Simulation summary

formula; space group; case; experiment; functional; remark; result
Al5GaN6; #157; (10-10) facet, 9.4 Å thick; -; DFT (PBEsol); -; surface formation energy 2.40 J/m²
W; -; (111) facet, 7.4 Å thick; W (Im-3m): mean surface energy 2.9 J/m² (crystal-vapour); DFT-LDA; -; surface formation energy 4.15 J/m²
VMn3O8; #166; -; -; PBE+D3(BJ); -; "a 5.777 Å; c-axis length 13.63 Å; density ρ 4.347 g/cm³; mean NN distance 1.920 Å; mean interlayer spacing ⟨d⟩ 4.543 Å"
SnGe5N8; #6; neutral missing germanium atom (site 4 of 5), 28-atom supercell; -; r2SCAN meta-GGA; -; total spin moment per cell 4 μ_B
Ta2O5; #65; (010) facet, 6.6 Å thick; -; DFT (PBE); -; VBM depth below vacuum 5.62 eV
Li2SiO3; Cmc21; -; volume 9.84 Å³/atom (diffraction); PET-MAD-S 1.6 (machine-learned potential); -; V/N 9.7 Å^3/atom
Zn2GaAl3O8; #1; neutral missing zinc atom (site 1 of 2), 28-atom supercell; -; DFT (PBEsol); -; "total spin moment per cell 2 μ_B; maximum site-projected spin moment 0.406 μ_B"
LuGaO3; #161; (11-20) facet, 8.1 Å thick; -; DFT (PBE); -; VBM depth below vacuum 6.32 eV
GeSb2Se2Te2; #160; sheet, 2-layer-thick film; -; HSE06 hybrid DFT; doubtful; work function Φ 6.34 eV
CdHgSSe; #156; neutral missing cadmium atom, 36-atom supercell; -; HSE06 hybrid DFT; doubtful; total spin moment per cell 2 μ_B
Y3LuO3S3; #6; -; -; DFT (PBEsol); -; energy of mixing ΔE_mix (reference states: Y4O3S3 and Lu4O3S3, both in space group Pm) 6.765 meV per atom
CaCdF4; #12; -; -; PBEsol+D3; -; electron effective mass m* 0.52 m_0